Compound, Space group, Theory, Average volume per atom [Å^3/atom], experiment
trigonal Ni2Ga3, P-3m1, PBE, 14.2, volume 13.89 Å³/atom (diffraction)